At the PBE level, alpha-MnSe (space group Fm-3m, #225) (remark: not the ground state) shows a density of electronic states g(E) within roughly 0.2 eV on either side of the Fermi level of 0.485 states/eV per atom, a mean carrier speed at the Fermi energy of 5.185 10⁵ m/s, a spin polarisation near the Fermi level of -1.20 % and a max. atomic spin moment m_s of 4.213 μ_B. According to PBEsol, EuLaP2O8 (space group I-4m2, #119) (-2% biaxial strain in the (110) plane) has a V/N of 13.0 Å^3/atom. At the TPSS level, Cs3SbAsBr9 (space group P3m1, #156) shows a formation energy per atom of -1.24 eV atom⁻¹. At the PBE0@PBE level, Na4PbO4 (space group P-1) (on the lattice of Na4SnO4) shows a calculated E_g^dir of 3.580 eV. According to MACE-MPA-0 (machine-learned potential), InIrPt2 (space group P4/mmm, #123) has a bulk elastic modulus of 207 GPa. According to PBEsol, GaAgPtMg (space group F-43m, #216) has a lattice parameter along the a axis of 6.333 Å, a mass per unit volume of 10.38 g/cm³, a mean nearest-neighbour distance of 2.742 Å, a shortest bond length from Pt to its first coordination sphere of 2.742 Å and a largest Pt–ligand distance in the first coordination shell of 2.742 Å. According to PBE+D3(BJ), MgGeO2 (space group P4mm, #99) has a mass per unit volume of 3.624 g/cm³, a mean nearest-neighbour distance of 2.002 Å, a lattice parameter along the a axis of 3.773 Å, a lattice constant c of 4.151 Å and an average Ge-site bond length (4 nearest neighbors) of 2.095 Å. According to HSE06, rock-salt NaCl (space group Fm-3m) has a calculated VBM–CBM gap of 6.46 eV. When it is measured, the band gap is 8.75 eV (rock salt, mostly low-temperature values). At the LDA level, InP (space group P-6m2, #187) shows a density of electronic states g(E) within roughly 0.2 eV on either side of the Fermi level of 0.474 states/eV per atom, a mean carrier speed at the Fermi energy of 8.862 10⁵ m/s, a G_H of 27.42 GPa, a VRH-averaged elastic modulus E of 73.61 GPa and an energy difference ΔE with respect to the zincblende phase of 359.9 meV/atom. When InP (F-43m) is measured, the Young's modulus is 89 GPa. When InP (zincblende, F-43m) is measured, the shear modulus is 36.5 GPa (isotropic polycrystal average). According to AM05, TaAlO4 (space group I-4m2, #119) has a calculated VBM–CBM gap of 2.33 eV. According to r2SCAN, ordered NiGe0.25Si0.75 (space group Amm2, #38) (+0.75% biaxial strain in the (001) plane) has a lattice parameter along the a axis of 3.231 Å, a lattice parameter b of 6.312 Å, a lattice constant c of 9.335 Å, a mass per unit volume of 6.831 g/cm³, a mean nearest-neighbour distance of 2.318 Å and a shortest bond length from Ni to its first coordination sphere of 2.309 Å. At the PET-OMat-S (machine-learned potential) level, Sn5SSe2Te2 (space group Cm, #8) shows a V/N of 29.5 Å^3/atom. At the PBE level, a 2D sheet of Bi2Te2Se (+2% biaxial strain in its plane) shows an ionization potential (IP) of 5.57 eV. According to MACE-MPA-0 (machine-learned potential), Zn4HgS4Se (space group R3m, #160) (remark: without LO-TO splitting) has a highest optical phonon frequency at Γ of 310 cm^-1. At the PBE level, ordered AgBr0.75Cl0.25 (space group Pm-3m, #221) shows a min. optical phonon freq. at Γ (imag. as negative) of 25.82 cm^-1. According to PBE, SnZrSr2O6 (space group P4mm, #99) has an effective mass of electrons of 0.32 m0. At the LDA level, TiSi2O6 (space group C222, #21) (+2.4% biaxial strain in the (100) plane, other dimensions held) shows a directionally averaged hole effective mass (harmonic mean) of 2.181 m0 and a mean in-plane normal stress in the tension-positive convention of 5.819 GPa. According to PET-MAD-S 1.6 (machine-learned potential), Mg2Cu4S3Se3 (space group P3m1) has a formation energy per atom of -0.60 eV atom⁻¹. According to HSE06, HfRuSr2O6 (space group P4/mmm, #123) has a max. atomic spin moment m_s of 1.587 μ_B. At the optB88-vdW level, ZrW4N5 (space group I4/m) (on the lattice of ZrTi4N5) (remark: doubtful) shows a density of electronic states g(E) within roughly 0.2 eV on either side of the Fermi level of 0.349 states/eV per atom. According to PET-OMat-S (machine-learned potential), zinc blende FeN (+1.6% uniaxial strain along [110]) (remark: without LO-TO splitting) has a highest optical phonon frequency at Γ of 609 cm^-1. At the PBEsol level, Fe (space group I4/mmm, #139) (+2.25% shear strain between [100] and [001]) shows a density of electronic states g(E) within roughly 0.4 eV on either side of the Fermi level of 1.290 states/eV per atom and a max. atomic spin moment m_s of 1.513 μ_B. Experimentally, unstrained Fe (γ (fcc), Fm-3m) has an ordered moment of 0.7 μB (for Fe, approximate, metastable γ-Fe at low temperature). According to r2SCAN, cubic BiBaO3 (space group Fm-3m, #225) has a V/N of 16.8 Å^3/atom. Experiment gives it a volume of 16.90 Å³/atom (diffraction). At the r2SCAN level, Cd6TeS3Se2 (space group Cm, #8) (-0.5% biaxial strain in the (001) plane) shows a lattice parameter along the a axis of 15.80 Å, a lattice parameter b of 4.284 Å, a lattice constant c of 10.26 Å, a mass per unit volume of 5.236 g/cm³, a mean nearest-neighbour distance of 2.597 Å and a shortest bond length from S to its first coordination sphere of 2.549 Å. According to mBJ, TlSbHf2O6 (space group Amm2, #38) has a directionally averaged hole effective mass (harmonic mean) of 0.809 m0. At the revTPSS level, InScO3 (space group R3c, #161) (remark: doubtful: it includes the strain energy of another functional's geometry) shows a formation energy per atom of -2.55 eV atom⁻¹. According to PBEsol, B2 CoTi has a density of electronic states g(E) within roughly 0.2 eV on either side of the Fermi level of 1.020 states/eV per atom, a mean carrier speed at the Fermi energy of 3.246 10⁵ m/s, a spin polarisation near the Fermi level of 20.27 % and a max. atomic spin moment m_s of 0.787 μ_B. According to r2SCAN, SnSSe (space group Cc) has a V/N of 30.7 Å^3/atom. At the r2SCAN level, HfCa4N4 (space group P-1, #2) shows an effective mass of electrons of 0.42 m0. At the PBEsol level, GaCuMg4O6 (space group P2/m, #10) (remark: doubtful) shows a mean clamped-ion dielectric constant of 4.280 and an isotropically averaged refractive index n(λ → ∞) of 2.069. At the PBEsol level, ordered Zr0.5Ti0.5Si2 (space group Amm2, #38) (+1% biaxial strain in the (001) plane) shows a V/N of 15.3 Å^3/atom. At the r2SCAN level, TiNi (space group P4/nmm) (+2% biaxial strain in the (001) plane) shows a density of states at the Fermi level of 1.293 states/eV per atom and a mean carrier speed at the Fermi energy of 2.052 10⁵ m/s.